Formula  Symmetry  System  Theory  Remark  Result  experiment
AuCu2GaTe4  Amm2  -  HISS  -  computed band gap 0.0 eV  -
tetragonal ScHfIr₂  #123  (1 1 0)-oriented surface, 11.0 Å thick layer  r²SCAN+SOC  doubtful: it includes the strain energy of another functional's geometry  surface energy γ 2.0 J/m²  -
cubic Cr₃Ge  #223  nickel on the chromium site, on 1 of 24 sublattice sites  PBEsol  -  DOS within ~0.4 eV of EF 0.830 states/eV per atom  -
orthorhombic IrCuZn₆  #25  neutral antisite iridium on the zinc sublattice (site 3 of 4), 32-atom simulation cell, with respect to the elemental phases  vdW-DF3-opt2  doubtful: it includes the strain energy of another functional's geometry  E_f 0.1 eV  -
α-tin selenide  -  -  HSE06  -  computed band gap 1.0 eV  band gap = 0.92 eV (single crystal, grown by chemical vapour transport)
orthorhombic magnesium germanium nitride  #33  silicon on the germanium site, on 1 of 8 sublattice sites  r2SCAN  -  ΔE_sub -2.5 eV  -
rhombohedral Li₂HfTeO₆  #146  -  HSE06  -  lattice parameter a 5.150 Å; lattice constant c 13.81 Å  a = 5.164, c = 13.782 Å (powder XRD)
monoclinic HfTeSe₄  #12  freestanding sheet, 2 monolayers  HSE03+SOC  -  E_vac − E_VBM 5.7 eV  -
tetragonal Mg₃Ag₄Al  #139  calcium on the magnesium site (14-fold site), on 1 of 15 sublattice sites  HSE06  -  ΔE_sub 0.5 eV  -
orthorhombic potassium cadmium trichloride (KCdCl₃)  #74  zinc on the cadmium site, on 1 of 6 sublattice sites  HSE06  -  ΔE_sub 0.0 eV  -
tetragonal Rh₃CuAl₂  #123  -  AM05  -  DOS within ~0.4 eV of EF 0.611 states/eV per atom  -
tetragonal La₂Ag₃InAl₄  #115  cadmium on the silver site (5-fold site), on 1 of 12 sublattice sites  r2SCAN  -  lattice parameter a 4.458 Å; lattice constant c 11.05 Å; average of the 5 shortest interatomic distances from the doping site 2.701 Å; relative change in volume per atom 0.524 %  -
Ba2CaMoO6  C2/m  S substituting for O (4-fold site), 1 in 18  MVS  -  computed largest Eg near the Fermi energy 2.000 eV; computed ε(lowest unoccupied) − ε(highest occupied) 2.000 eV  -
rhombohedral Pt₃Sn₄  #166  neutral vacant platinum site (next to 1 Pt and 7 Sn), 28-atom host supercell, Sn-rich regime  MS1  doubtful: it includes the strain energy of another functional's geometry  E_f 0.7 eV  -
hexagonal Sc₂AsTe  #194  (112̄0)-oriented surface, 9.8 Å thick layer  LDA  -  vacuum work function 4.0 eV  -
monoclinic TiTa₅  #11  (0 1 0)-oriented surface, 9.2 Å thick layer  HISS  -  DOS within ~0.2 eV of EF 1.011 states/eV per atom  -
hexagonal HfZrSnN  #187  neutral zirconium interstitial, calculated in a cell of 32 atoms  r2SCAN  -  DOS within ~0.4 eV of EF 0.420 states/eV per atom  -
monoclinic Ta₂NbIn₂S₆  #5  tellurium on the sulfur site, on 1 of 18 sublattice sites  r2SCAN  -  DOS within ~0.4 eV of EF 0.263 states/eV per atom  -
orthorhombic Co₂PtCu₂  #71  -  PBEsol  -  net magnetic moment μ 0.7 μ_B/atom  -
IrCuIn4  P4/mmm  neutral In-on-Cu antisite, 24-atom cell, from the pure elements  r²SCAN+rVV10  -  E_f 0.5 eV  -
FeCo6Ni2  Immm  -  EAM (force field)  -  compression modulus 171 GPa  -
trigonal Sc₃NiAu₂  #164  platinum on the gold site (site 3 of 3), x_Pt = 8.33%  PBEsol  -  DOS within ~0.4 eV of EF 0.765 states/eV per atom  -
HfRhPtIn  -  slab model of the (100) surface, about 8 Å thick, with thallium in place of the outermost indium  PBEsol  -  vacuum work function 4.3 eV  -
orthorhombic In₃As₂Sb  #36  -  HISS  -  computed direct band gap 0.382 eV; orientationally averaged effective hole mass (harmonic average) 0.077 m_0  -